Simulation summary

Crystal  Symmetry  Case  Theory  Remark  Result  measured
SrCuInS3  Cmcm  -1% uniaxial strain along [001]  MACE-MPA-0+D3(BJ) (machine-learned potential)  -  energy difference ΔE with respect to the unstrained lattice 0.486 meV per atom; applied uniaxial stress (σ > 0 for tension) -0.779 GPa  -
cubic TmCd$_{3}$  Pm-3m  -  HSE06 hybrid DFT  -  computed bandgap 0.0 eV  -
trigonal AgAu$_{2}$CuIn$_{2}$  P3m1  -  PET-OMat-S (machine-learned potential)  -  ΔH$_{f}$ 0.0 eV per atom  -
monoclinic ordered Cd$_{0.5}$Zn$_{0.5}$Se$_{0.75}$Te$_{0.25}$  C2  under biaxial strain of -1% in the (001) plane  PET-MAD-S 1.6 (machine-learned potential)  -  average volume per atom 27 Å³/atom  -
tetragonal Fe$_{7}$Si  I4/mmm  -  SCAN+rVV10  doubtful: it includes the strain energy of another functional's geometry  ΔH$_{f}$ -0.2 eV per atom  -
monoclinic ordered ScSi$_{1.25}$Ge$_{0.75}$  Cm  -  PET-OMat-S (machine-learned potential)  -  average volume per atom 17 Å³/atom  -
orthorhombic ordered WSi$_{1.5}$Ge$_{0.5}$  Amm2  +2.4% uniaxial strain parallel to [100]  GGA-PBEsol  -  average volume per atom 14 Å³/atom  -
tetragonal HfMnPd$_{6}$  P4/mmm  -  DFT-LDA  -  electronic DOS in a window of about ±0.2 eV centered on the Fermi energy 0.640 states/eV per atom; spin polarization near E$_{F}$ 25.48 %; G$_{VRH}$ 84.52 GPa; VRH-averaged elastic modulus E 223.6 GPa; elastic stiffness c11 278.2 GPa; elastic stiffness c12 175.0 GPa  -
MnCoBi3  Cmmm  +5.4% shear strain between [001] and [010]  r2SCAN meta-GGA  -  computed bandgap 0.0 eV  -
hexagonal Rh$_{4}$Co$_{5}$Ni  P-6m2  +3% uniaxial strain parallel to [11-20]  PET-OMat-S (machine-learned potential)  -  energy difference ΔE with respect to the unstrained lattice 8.777 meV per atom; applied uniaxial stress (σ > 0 for tension) 7.206 GPa  -
Nb$_{2}$AlC MAX phase  -  shear strain of +1.2% between the [1-100] and [11-20] directions  PET-OMat-S (machine-learned potential)  -  energy difference ΔE with respect to the unstrained lattice 0.664 meV per atom; stress in shear 1.214 GPa  -
BaLiBi  P63/mmc  -  HSE06 hybrid DFT  -  computed direct band gap 1.164 eV  -
tetragonal CaAg$_{2}$SnS$_{4}$  I-42m  -  PET-OMAD-S (machine-learned potential)  -  average volume per atom 25 Å³/atom  -
triclinic Cu$_{2}$CdTiSeS$_{3}$  P1  -  r2SCAN meta-GGA  -  average volume per atom 21 Å³/atom  -
rhombohedral LaCrH$_{6}$  R-3m  -  r2SCAN meta-GGA  not the ground state  ΔH$_{f}$ -0.3 eV per atom  -
cubic MnRh$_{2}$S$_{4}$  Fd-3m  -  r2SCAN meta-GGA  -  hole effective mass (harmonic mean over directions) 1.355 m0; G$_{VRH}$ 43.32 GPa; VRH-averaged elastic modulus E 114.1 GPa; largest local magnetic moment (spin contribution) 4.203 Bohr magnetons; ν (Hill average) 0.317  -
tetragonal PdAuCu$_{2}$In$_{8}$  I4/mmm  -  HSE06 hybrid DFT  -  ΔH$_{f}$ -0.2 eV per atom  -
AgAuN2O6  P2  -  GGA-PBEsol  -  average electron effective mass 1.65 m0  -
tetragonal CdPd$_{5}$Zn$_{2}$  P4/mmm  -  PBEsol+DMFT  -  maximum long-time d-shell magnetic moment in the paramagnetic phase 0.023 Bohr magnetons; largest instantaneous d-electron local moment 0.566 Bohr magnetons; ratio of the quasiparticle effective mass to the band mass 1.008  -
orthorhombic MoCo$_{5}$  Cmmm  with the lattice vectors of FeCo$_{5}$  r2SCAN meta-GGA  -  net magnetization 1.1 μB per atom  -
Sc4PdPt2Ga  R-3m  +0.75% uniaxial strain along [0001]  HSE06 hybrid DFT  -  computed bandgap 0.0 eV  -
MgZnSSe  Pm  +0.8% biaxial strain in the (001) plane  GGA-PBEsol  without LO-TO splitting  highest-frequency Γ mode without LO–TO splitting 349 cm^-1  -
orthorhombic MgHg$_{4}$Zn$_{2}$Te$_{7}$  Imm2  -  r2SCAN meta-GGA  -  computed bandgap 0.4 eV  -
InFeGaF6  C2  spins parallel  HISS  -  computed bandgap 4.8 eV  -
tetragonal ordered CsMg$_{0.5}$Cd$_{0.5}$P  P-4m2  -  PET-OMat-S (machine-learned potential)  -  G$_{VRH}$ 15.07 GPa; VRH-averaged elastic modulus E 36.80 GPa; elastic stiffness c11 56.17 GPa; elastic stiffness c12 8.32 GPa; elastic stiffness c13 11.33 GPa; elastic stiffness c33 30.30 GPa  -
C10H24N2NiO6  C2  at 2 GPa  r2SCAN+rVV10  without LO-TO splitting  highest-frequency Γ mode without LO–TO splitting 3541 cm^-1  -
tetragonal CoCuGe₂Sr  I4̄m2  cell parameters taken from SrPdCuGe₂  GGA-PBEsol  -  net magnetization 0.2 μB per atom  -
tetragonal Ti$_{2}$MnRh$_{2}$CoAl$_{2}$  P-4m2  -  N12  -  average volume per atom 13 Å³/atom  -
orthorhombic Ag$_{2}$CdGeS$_{2}$Se$_{2}$  Fmm2  -  HSE06 hybrid DFT  -  ΔH$_{f}$ -0.4 eV per atom  -
orthorhombic PbAg$_{2}$GeO$_{4}$  I222  P = 4 GPa  GGA-PBEsol  -  computed bandgap 0.6 eV  -
tetragonal HfIrIn$_{5}$  P4/mmm  -  PET-MAD-S 1.6 (machine-learned potential)  -  elastic stiffness c44 27.40 GPa; ν (Hill average) 0.350; longitudinal wave velocity of the polycrystalline aggregate 3.513 km s⁻¹; transverse wave speed c$_{T}$ in a polycrystalline solid 1.688 km s⁻¹; elastic-constant Debye temperature T$_{D}$ 202.6 K  -
molybdic anhydride-II  -  +1.5% uniaxial strain parallel to [100]  r2SCAN+rVV10  -  lattice parameter a 3.961 angstrom; b lattice parameter 3.679 angstrom; c-axis lattice parameter 6.999 angstrom; mass per unit volume 4.825 g/cm³; average nearest-neighbor distance ⟨d$_{NN}$⟩ 1.759 angstrom; minimum first-shell distance around Mo 1.675 angstrom  MoO3 (P21/m): a = 3.954, b = 3.687, c = 7.095 Å (on the paper's own axes); unstrained MoO3 (orthorhombic, Pnma): density 4.69 g/cm³